Simulation summary

Crystal & Space group & System & Theory & Result & experimental value \\
\hline
Tl5InS4 & C2/m & 2D sheet, layer count 1 & HLE17 & ionization energy 5.30 eV & - \\
Ag2Bi2O2SSe & P4mm & P_Se center, 1 of 4 replaced & r2SCAN+rVV10 & net spin moment of the cell 1 μB; largest spin moment on one atom 0.323 μB & - \\
Hf2Zr16Zn3N3 & P1 & middle dopant–dopant configuration & HSEsol & density of states within about 0.4 eV of the Fermi level 0.599 states/eV per atom & - \\
MgO & Fm-3m & Nb_Mg center, Nb doping level: 3.7% & AM05 & calculated widest gap near the Fermi level 4.003 eV; calculated gap between filled and empty levels 0.473 eV & undoped MgO (rock-salt, Fm-3m): band gap 8.0 eV (approximate value) \\
Ni & Fm-3m & Be substituting for Ni, 1 in 27 & PBEsol+DMFT & largest lasting moment of a d shell in the paramagnet 0.296 μB; largest instantaneous moment of a d shell 1.040 μB & - \\
Mo2Mn2VCo & C2/m & - & r2SCAN meta-GGA & calculated band gap 0.00 eV & - \\
(110) AgBSe2 surface & I-42d & 4.0 Å thick & vdW-DF-C09 & electron affinity 3.68 eV & - \\
(100) Pb4GeSe5 surface & I4 & 9.5 Å thick & HSE06 hybrid DFT & calculated band gap 1.65 eV & bulk Pb4GeSe5 (alloy, Fm-3m): band gap 0.35 eV (300 K) \\